Calculated properties

- PbCdTe2 (R-3m), neutral Pb-on-Te antisite, 28-atom cell, from the pure elements: DFT (PBE) ΔEf 1.58 eV
- ordered Ga0.5Al1.5O3 (No. 146), substitutional N impurity at the O site (site 1 of 2), 1 of 24 replaced: SevenNet-l3i5 (machine-learned potential) substitution energy E_sub 5.37 eV
- GaNO4 (I-4), (100) surface, 6.8 Å film: HSE06@PBE calculated band gap 4.50 eV
- B2AsSb (No. 160), (11-20) slab, film 7.2 angstroms in thickness: DFT (PBE) mean nearest-neighbour (NN) spacing 2.102 Å, vertical distance between the film's topmost and bottommost nuclei 6.090 Å, closest atom–atom distance 2.038 Å
- ordered ScInAl0.5Ga1.5O6 (No. 146): DFT-LDA (remark: doubtful: it includes the strain energy of another functional's geometry) energy of mixing ΔE_mix (reference states: ScInAl2O6 and ScInGa2O6, both in space group R3) 4.503 meV/atom
- wurtzite magnesia: r2SCAN+D4 average volume per atom 11.7 Å³ per atom; vs experiment: MgO (Fm-3m): volume 9.35 Å³/atom (300 K, diffraction)
- MgZn3O4 (I-42m), neutral Mg-on-Zn antisite (site 1 of 2), 32-atom cell, from the pure elements: MACE-MPA-0 (machine-learned potential) ΔEf -2.38 eV
- CoFe, (100)-oriented film, t ≈ 8 Å, outermost Fe atoms replaced with Ru: DFT (PBE) net spin moment 2.10 μB/atom
- Sb2S3 (C2/m), Mg substituting for Sb (3-fold site), 1 in 12: MACE-MPA-0+D3(BJ) (machine-learned potential) substitution energy E_sub -1.72 eV
- T2-MgAl2C2 (No. 164), (10-11) slab, film 7.9 angstroms in thickness: PBEsol+D3 E_vac − E_CBM 2.14 eV
- TiPtSi2 (Pmn21): PET-MAD-S 1.6 (machine-learned potential) Hill shear modulus 52.70 GPa, VRH-averaged elastic modulus E 141.4 GPa
- α-cristobalite-like carbon dioxide, (001) slab, film 8.5 angstroms in thickness: DFT (PBE) E_vac − E_VBM 9.15 eV